Cu2O (R-3m) by PET-OMAD-S (machine-learned potential) (remark: without LO-TO splitting) → highest optical phonon frequency at Γ 705 cm⁻¹ [observed: Cu2O (cuprite, Pn-3m): highest zone-centre phonon = 605 cm⁻¹ (single crystal, infrared reflectance with Kramers-Kronig transformation)]
GdCuSn intermetallic (P6$_3$mc), uniaxially strained by +2% along [1-100] by MACE-MPA-0 (machine-learned potential) → mean atomic volume 22.5 Å^3/atom
ordered GeTe$_{0.25}$Se$_{0.75}$ (R3m), uniaxially strained by +3.6% along [0001] by PBEsol (remark: doubtful) → E$_{strain}$ 3.611 meV per atom
thallium lead chromium fluoride TlPbCrF$_6$ (P-31c) by PBE+U → magnetic moment per atom 0.33 μB per atom
zinc-blende GaAs, +1.5% equibiaxial strain in (001) by PBE+D3(BJ) → mean atomic volume 23.5 Å^3/atom [observed: unstrained GaAs (F-43m): volume = 22.59 Å³/atom (diffraction)]
Fe$_6$Co$_6$PtNi intermetallic (P4mm), +0.5% equibiaxial strain in (100) by PBE → lattice parameter c 20.40 angstrom, calculated density 9.446 g cm⁻³, average nearest-neighbour interatomic distance 2.458 angstrom, shortest Ni–X distance (X in the first shell) 2.472 angstrom, largest Ni–ligand distance in the first coordination shell 2.479 angstrom, strain perpendicular to the (100) plane -0.674 %
BSb, two-dimensional crystal by r2SCAN+rVV10 → E$_{vac}$ − E$_{CBM}$ 4.22 eV
cesium gold telluride CsAuTe (Pmma), -1.2% equibiaxial strain in (001) by PBEsol (remark: without LO-TO splitting) → highest optical phonon frequency at Γ 201 cm⁻¹